Computed values

Within r²SCAN, AgSbSO2F6 (space group P21/c, monoclinic) is found to have a calculated electronic band gap of 2.68 eV.

Within r2SCANh, CrCu16Ca7S16 (space group C2/m, monoclinic) is found to have a calculated electronic band gap of 1.23 eV.

Within HSE06, V2ZnBa2O8 (space group P21/c, monoclinic) is found to have a calculated electronic band gap of 5.15 eV.

Ru3Ba2O8 (space group C2/m, monoclinic) was studied in HSE06, where its calculated electronic band gap equals 1.93 eV.

AgNa5Ge2S7 (space group C2/c, monoclinic) was studied in DD-r2SCANH with spin-orbit coupling, where its calculated electronic band gap equals 3.80 eV.

MnLiI3 (space group C2/m, monoclinic) was studied in HSE06, where its calculated electronic band gap equals 4.20 eV.

Sr8Al11MoO24Se2 (space group P1) was studied in HSE06, where its calculated electronic band gap equals 1.98 eV.

Within r²SCAN, Dy5Bi4Te (space group I4/m) (remark: 4f levels left out) is found to have a calculated electronic band gap of 0.00 eV.

AlZn2CuS4 (space group I-42m, tetragonal) was studied in HSE06, where its calculated electronic band gap equals 3.02 eV.

ordered ZnBeTe1.9375Se0.0625 (space group Imm2, orthorhombic) was studied in HSEsol, where its calculated electronic band gap equals 2.43 eV.

Within HSE06, SrGe4O9 (space group P321) is found to have a calculated electronic band gap of 5.22 eV.

SnHf3O8 (space group P2, monoclinic) was studied in DD-r2SCANH with spin-orbit coupling, where its calculated electronic band gap equals 6.53 eV.

palladium diselenide (space group C2/c, monoclinic) was studied in HSE06, where its calculated electronic band gap equals 0.70 eV. When PdSe2 (layered pentagonal, Pbca) is measured, the band gap is 0.5 eV (optical transmission and reflection).

Within HSE06, Zn3Rb4F10 (space group I4/mmm, tetragonal) is found to have a calculated electronic band gap of 6.59 eV.

lanthanum strontium aluminate (space group I4mm, tetragonal) was studied in HSE06, where its calculated electronic band gap equals 4.56 eV.

Ca3WO6 (space group P21/c) was studied in G0W0 with spin-orbit coupling, where its calculated electronic band gap equals 5.24 eV. When Ca3WO6 (P21/c) is measured, the band gap is 3.6 eV (powder, diffuse reflectance).

Within G0W0 with spin-orbit coupling, AlSiSe (space group R-3m, rhombohedral) is found to have a calculated electronic band gap of 2.21 eV.

SrCaCdP2 (space group Cmc21) was studied in HSE06, where its calculated electronic band gap equals 1.80 eV.

praseodymium vanadate (space group I41/amd, tetragonal) was studied in r²SCAN (remark: 4f levels left out), where its calculated electronic band gap equals 3.39 eV. In experiments on it, the band gap is 3.06 eV (optical absorption).

Within HSE06, La3AgSiS7 (space group P63) is found to have a calculated electronic band gap of 2.79 eV.

Ag2InAlSeS3 (space group P1) was studied in HSE06, where its calculated electronic band gap equals 2.09 eV.

Within HSE06, melilite-type distrontium magnesium disilicate is found to have a calculated electronic band gap of 6.38 eV. As measured, Sr2MgSi2O7 (P-421m) has an optical gap of 7.0 eV (roughly, between 10 K and room temperature, from the excitation spectra of Eu²⁺).

Within PBEsol, alpha-ditantalum carbide (space group P-3m1, trigonal) is found to have a calculated electronic band gap of 0.00 eV. As measured, it has a band gap of 0 eV (a metal, no gap).

Within r2SCAN+U, Gd4Mo4O11 (space group Pbam) is found to have a calculated electronic band gap of 1.48 eV.